PBEsol gives Rb2MgCl2Br2 [#139] (remark: without LO-TO splitting) a maximum zone-center phonon frequency (no LO-TO splitting) of 267 cm⁻¹.

PBEsol gives a (11-20) slab of barium strontium platinum silicide BaSrPtSi [#160] (8.5 Å film) a surface formation energy of 0.68 J/m².

r2SCAN+rVV10 gives PdAuIn2 [Fm-3m] a density of states within about 0.2 eV of the Fermi energy of 0.231 states/eV per atom and an average vF of 12.25 10⁵ m/s.

r2SCAN+SOC predicts that the nickel boride NiB4 [#166] has a density of states within about 0.4 eV of the Fermi energy of 0.164 states/eV per atom.

rev-vdW-DF2 predicts that a (101) slab of Hf4ZnGa intermetallic [#124] (8.1 Å film) has a density of states within about 0.2 eV of the Fermi energy of 1.110 states/eV per atom.

PET-OMat-S (machine-learned potential) gives the gallium aluminum telluride GaAlTe3 [#9] (remark: without LO-TO splitting) a maximum zone-center phonon frequency (no LO-TO splitting) of 337 cm⁻¹.

PBEsol gives Ni_Au (4-fold site) in barium gold gallium silicide BaAu2GaSi [#67] (1 in 12) a ΔE_sub of 0.30 eV.

BEEF-vdW gives a (10-11) slab of hafnium nickel germanide HfNi6Ge6 [#191] (3.8 Å film) a density of states within about 0.2 eV of the Fermi energy of 1.045 states/eV per atom.

HSE06 gives a (100) slab of lanthanum vanadium nickel phosphide LaVNiP2 [#119] (3.8 Å film) (remark: doubtful: it includes the strain energy of another functional's geometry) a surface formation energy of 1.08 J/m².

PBEsol gives Pd2Au4InSn7 intermetallic [#1] a ρ of 10.26 g cm⁻³, an average nearest-neighbor distance of 2.715 Å, an a-axis lattice constant of 6.793 Å, a unit-cell parameter b of 6.911 Å, a c of 7.998 Å and a mean Sn–neighbor distance (5 nearest neighbors) of 2.788 Å.

rMS-RPBEl gives Sc2IrCuAl4 intermetallic [#6] a density of states within about 0.4 eV of the Fermi energy of 0.418 states/eV per atom.

LDA gives the potassium mercury telluride K2HgTe2 [#12] (remark: doubtful: it includes the strain energy of another functional's geometry) a formation energy per atom of -0.67 eV atom⁻¹.

r2SCAN predicts that Sn_Ge in palladium nickel germanide PdNiGe [#129] (1 in 8) has an a-axis lattice constant of 3.633 Å, a c of 6.273 Å, a mean distance between the dopant and its 9 nearest neighbours of 2.614 Å and a per-atom volume change ΔV/V0 of 2.255 %.

PET-MAD-S 1.6 (machine-learned potential) gives Ti6RhCu [I4/mmm] a mean atomic volume of 15.8 A^3/atom.

r2SCAN+D3(BJ) gives a sheet of In2S3 [Cm] (3 layers) an energy of cleavage of 0.30 J/m².

mBEEF predicts that Pb_In (site 1 of 2) in Ca2In3 intermetallic [#43] (1 in 18) (remark: doubtful: it includes the strain energy of another functional's geometry) has a ΔE_sub of 0.01 eV.

In the lab, undoped MgWO4 (wolframite, monoclinic, P2/c) shows a band gap of 4.06 eV. HSE06 predicts that Cu_Mg in huanzalaite (MgWO4) (25% Cu) has a calculated maximum gap around the Fermi energy of 3.132 eV, a calculated highest occupied to lowest unoccupied eigenvalue gap of 3.132 eV, a total spin moment ms of the cell of 1 μ_B and a maximum local spin moment of 0.810 μ_B.

r2SCAN+D3(BJ) gives a 2D form of hafnium platinum sulfide HfPt3S8 [#12] (2 layers) an E_vac − E_VBM of 6.29 eV.

MACE-MPA-0 (machine-learned potential) predicts that B_Si (site 2 of 5) in SnSi5C6 [#8] (1 in 15) has a ΔE_sub of 1.69 eV.

Experiment gives BN (cubic, F-43m) an electron affinity of -0.3 eV. HSE06 gives a 2D form of h-BN [#194] (3 layers) an EA of 0.91 eV.

PBEsol predicts that ordered Ga2Si0.75Ge0.25O [#5] has a mean atomic volume of 16.6 A^3/atom.

optB88-vdW predicts that Hf5C4N (001) [#87] (9.2 Å film) has a density of states within about 0.2 eV of the Fermi energy of 0.152 states/eV per atom.

HSE06 gives the barium osmium iron oxide BaOsFeO6 [#149] (remark: doubtful: the run may have ended in a false, metastable or unconverged electronic or spin state) a total magnetic moment per atom of 0.00 μB per atom.

MACE-MPA-0+D3(BJ) (machine-learned potential) predicts that Br_i^0 in TlCdAsBr6 [#149] (27-atom cell, from the pure elements) has a defect formation energy of -0.17 eV.